With DD-r2SCANH, we obtain for I6 K2 Mg1 Pb1 [Fm-3m, No. 225] a calculated smallest direct gap of 3.994 eV. With HSE06+D3(BJ), we obtain for C8H6O4 [P-1, No. 2] (at 1 GPa) a calculated smallest direct gap of 3.730 eV. Calculations on Ba2 H3 In3 Sn3 Sr1 [R3, No. 146] with MS1 yield a calculated smallest direct gap of 0.385 eV. With PBEsol, we obtain for La6 O12 U1 [R-3, No. 148] (+0.5% biaxial strain in the (0001) plane) a calculated smallest direct gap of 2.050 eV. Calculations on B1 H5 Mg1 [C2/c, No. 15] with B3PW91 yield a calculated smallest direct gap of 6.680 eV. Calculations on As2 Br2 Mo1 W1 [P3m1, No. 156] (+2% biaxial strain in the (0001) plane, other dimensions held) with evGW0@PBEsol yield a calculated smallest direct gap of 1.287 eV. With HSE06, we obtain for Hf5 N8 Sn1 [F-43m, No. 216] a calculated smallest direct gap of 2.055 eV, a hole mass (harmonic mean over directions) of 0.586 m_e, a shear modulus (Hill average) of 111.4 GPa, a Young's modulus (Hill average) of 286.5 GPa, an elastic constant C11 of 337.6 GPa and an elastic constant C12 of 166.3 GPa. Calculations on HgMg4Se2Te3 [R3m] (+1.6% uniaxial strain along [11-20]) with AM05 yield a calculated smallest direct gap of 0.935 eV. Calculations on ordered AlSb0.5P0.5 [I-42d, No. 122] (at 2 GPa) with AM05 yield a calculated smallest direct gap of 0.752 eV. Calculations on Ga4B3P7 [R3] (on the lattice of Ga4B3As7) with DD-r2SCANH yield a calculated smallest direct gap of 2.849 eV. With HSE06, we obtain for Cd1 Hg1 Te4 Zn2 [Pm, No. 6] a calculated smallest direct gap of 1.228 eV and a hole mass (harmonic mean over directions) of 0.221 m_e. With LDA, we obtain for Br2 C18 F10 N2 S2 [P21/c, No. 14] (at 8 GPa) a calculated smallest direct gap of 1.707 eV. Calculations on As4 Ba3 Bi2 [C2/c, No. 15] with r2SCAN yield a calculated smallest direct gap of 0.806 eV. With DD-RSH-CAM, we obtain for F3 P1 Te1 [Pmn21, No. 31] (at 8 GPa) a calculated smallest direct gap of 4.147 eV. Calculations on Au1 Ba1 Sc1 Te3 [Cmcm, No. 63] (-1.6% biaxial strain in the (001) plane) with HSE06 yield a calculated smallest direct gap of 1.129 eV, an energy relative to the unstrained cell of 4.754 meV/atom and a mean in-plane stress, positive in tension of -1.617 GPa. With HSEsol, we obtain for C2H7N3O2 [P-1, No. 2] (at 4 GPa) a calculated smallest direct gap of 4.930 eV. With GW (G₀W₀@r2SCAN), we obtain for Ca2 O3 S3 Zr2 [Fmm2, No. 42] a calculated smallest direct gap of 2.828 eV. With rev-vdW-DF2, we obtain for I6 Mg1 Pb2 [C2/m, No. 12] a calculated smallest direct gap of 2.689 eV. Calculations on Ge2 N8 Si1 Sn3 [R3m, No. 160] (+1% uniaxial strain along [1-100]) with DSH yield a calculated smallest direct gap of 2.182 eV. With GW (G₀W₀@r2SCAN), we obtain for Br5 Ga1 Na4 [C2/m, No. 12] (on the lattice of Na4GaI5) a calculated smallest direct gap of 5.658 eV. With HSE06, we obtain for K3 Se1 Ta1 Te3 [R3m, No. 160] (+0.5% uniaxial strain along [0001]) a calculated smallest direct gap of 2.060 eV and a hole mass (harmonic mean over directions) of 0.705 m_e. Measurements on Ag3 Cu1 S2 (tetragonal, I41/amd) find a band gap of 1.05 eV (298 K, direct, approximate value). With PBEsol, we obtain for Ag3 Cu1 S2 [I41/a, No. 88] a calculated smallest direct gap of 0.971 eV. With M08-HX, we obtain for C6H4INO2 [P-1] (at 1.5 GPa) a calculated smallest direct gap of 5.939 eV. With HSE06, we obtain for Br6 Cs2 Mg1 Pd1 [I4/mmm, No. 139] a calculated smallest direct gap of 2.185 eV and a median energy of the optical transitions of 8.671 eV. Calculations on Y3Ta2N5O2 [I4/mmm] (at 5 GPa) with rMS-RPBEl yield a calculated smallest direct gap of 0.530 eV. With HSE06, we obtain for Ca3Al3Ge2NbO14 [P321] a calculated smallest direct gap of 5.550 eV and a hole mass (harmonic mean over directions) of 2.327 m_e. With DD-r2SCANH, we obtain for NaCdF3 [Pm-3m] a calculated smallest direct gap of 9.809 eV and a median energy of the optical transitions of 17.87 eV. In experiments on unstrained YTaO4 (C2/c), the band gap is 5.0 eV (transmittance). Calculations on M'-type YTaO4 (+3.6% shear strain between [100] and [010]) with vdW-DF3-opt1 yield a calculated smallest direct gap of 4.441 eV. With HSE06, we obtain for Ag1 Au1 K2 O2 [C2/m, No. 12] a calculated smallest direct gap of 2.907 eV and a hole mass (harmonic mean over directions) of 0.954 m_e. Calculations on Li1 O8 P3 [C2/m, No. 12] with DD-r2SCANH yield a calculated smallest direct gap of 9.261 eV and a median energy of the optical transitions of 18.01 eV. Calculations on CdSc4P4Se [R3m] with HSE06 yield a calculated smallest direct gap of 2.247 eV. With TASK, we obtain for C16H4Cl4N4 [P-1, No. 2] a calculated smallest direct gap of 1.892 eV.